Calculated properties

According to HSE06, NaAcS2 (R-3m) has a theoretical band gap of 3.65 eV.
According to r2SCAN, PbSrGeSe4 (Ama2) has a formation energy of -1.02 eV/atom.
According to r2SCAN, lithium thulium oxide (P21/c) has a formation energy of -3.27 eV/atom.
At the r2SCAN level, TcKO3 (Pm-3m) shows a density of 5.23 g/cm³, a cohesive energy of 4.93 eV/atom and a states at Fermi level of 0.283 per eV per atom.
At the PET-MAD, harmonic (on a structure that the potential relaxed and DFT didn't) level, CsSiBr3 (R3m) shows a lowest optical phonon at Γ (negative if imaginary) by a learned potential of 33 cm⁻¹, a highest phonon at Γ without the LO shift by a learned potential of 291 cm⁻¹, a lowest phonon among the waves that double the cell (negative if imaginary) by a learned potential of 13 cm⁻¹, a most imaginary phonon (negative, or 0 if there is none) by a learned potential of 0 cm⁻¹, a top of the phonon spectrum by a learned potential of 322 cm⁻¹ and a mean phonon frequency by a learned potential of 104 cm⁻¹.
According to r2SCAN, SnPtMg (P63mc) has a share of sunlight that a flat surface absorbs of 33 %, a plasmonic quality −ε1/ε2 at 633 nm of 0.76, a reflectance at 633 nm of 56 %, a transmittance of daylight through a film 10 nm thick of 38 %, a contrast of the reflectance between polarisations at 633 nm of 23 points and a ratio of the second-greatest to the greatest of the three principal plasma energies of 0.91.
According to PBEsol, Li2Be2O3 (C2/m) has an electronic permittivity of 2.87, a lowest optical vibration at Γ of 217 cm⁻¹, a highest vibration at Γ, with the longitudinal shift of 1047 cm⁻¹ and a polar coupling factor 1/ε∞ − 1/ε0 of 0.247.
According to GW (G0W0@r2SCAN), rhombohedral CsGeCl3 (R3m) has a theoretical band gap of 3.37 eV.
At the r2SCAN level, VCu2LiSe4 (P-42m) shows a formation energy of -0.76 eV/atom.
According to r2SCAN+rVV10, TlCrSn2S6 (P-31m) has an electron effective mass of 0.86 m_e.
According to r2SCAN, WCaN2 (P63/mmc) has a theoretical band gap of 0.34 eV.
At the r2SCAN level, Nb2K2Si3O12 (P213) shows an electronic permittivity of 3.39, a lowest optical vibration of 43 cm⁻¹, a highest vibration at Γ, with the longitudinal shift of 1130 cm⁻¹ and a width of negative permittivity between 770 and 1250 cm⁻¹ of 195 cm⁻¹.
At the r2SCAN+rVV10 level, cubic antiperovskite BiSr3N shows a formation energy of -1.11 eV/atom.
According to r2SCAN, A15 niobium stannide (Pm-3n) has a formation energy of -0.23 eV/atom. In experiments on NbSn0.3333 (alloy, Pm-3n), the formation enthalpy is -21.59 kJ/mol (298 K, Knudsen effusion mass spectrometry at high temperature).
According to r2SCAN+rVV10, Ac2O2Te (P-3m1) has a formation energy of -3.20 eV/atom.
According to r2SCAN+rVV10, LuCsS2 (P63/mmc) has a lowest optical vibration of 37 cm⁻¹ and a top vibration frequency of 297 cm⁻¹.